{"formula": "Mn4CaBaP4", "sg": "Pm, No. 6", "xc": "hybrid DFT (HSE06)", "density of states within about 0.2 eV of the Fermi energy [states/eV per atom]": 0.305, "degree of spin polarisation around EF [%]": 1.92, "maximum spin magnetic moment on a single atom [μB]": 3.654}
{"formula": "GaIn5NAs5", "sg": "Cm, No. 8", "case": "under 6 GPa pressure", "xc": "TM", "density of states within about 0.4 eV of the Fermi energy [states/eV per atom]": 0.102}
{"formula": "Co6HfGe6", "sg": "P6/mmm, No. 191", "case": "+1.6% biaxial strain parallel to (10-10), zero out-of-plane strain", "xc": "PET-MAD-S 1.6 (machine-learned potential)", "E_strain [meV/atom]": 8.533, "⟨σ∥⟩ (tension positive) [GPa]": 6.399}
{"formula": "IrCo2Si2", "sg": "P3m1, No. 156", "xc": "PET-OMat-S (machine-learned potential)", "remark": "without LO-TO splitting", "highest Γ-point phonon frequency [1/cm]": 380}
{"formula": "Al4Pd5Y", "sg": "P4/mmm, No. 123", "case": "uniaxially strained by -0.75% along [100]", "xc": "MACE-MPA-0 (machine-learned potential)", "V/N [Å³/atom]": 15.7}
{"formula": "AmO2", "sg": "Fm-3m", "case": "+2.25% biaxial strain in the (001) plane, other dimensions held", "xc": "DFT (r2SCAN)", "lowest q = 0 optical phonon frequency ν_opt (minus sign if imaginary) [1/cm]": 310.3}
{"formula": "anticotunnite lithia", "expt.": "Li2O (Fm-3m): volume = 8.26 Å³/atom (diffraction)", "xc": "hybrid DFT (HSE06)", "V/N [Å³/atom]": 7.5}
{"formula": "HfRe3S4Te4", "sg": "R3m, No. 160", "xc": "BEEF-vdW", "theoretical energy gap [eV]": 0.00}
{"formula": "Bi2CaS4", "sg": "R-3m, No. 166", "xc": "MS1", "conduction-band effective mass [m_0]": 0.32}
{"formula": "PbZnTeO6", "sg": "P312, No. 149", "xc": "PET-OMat-S (machine-learned potential)", "remark": "without LO-TO splitting", "highest Γ-point phonon frequency [1/cm]": 616}
{"formula": "2H-NbSe2", "sg": "P63/mmc", "case": "+1.5% uniaxial strain along [1-100]", "xc": "DFT (LDA)", "density of states within about 0.2 eV of the Fermi energy [states/eV per atom]": 0.971}
{"formula": "Pt3Mo", "sg": "Pm-3m, No. 221", "case": "(001) plane strained biaxially by +1.5%", "xc": "DFT-PBEsol", "net magnetic moment μ [μ_B/atom]": 0.43}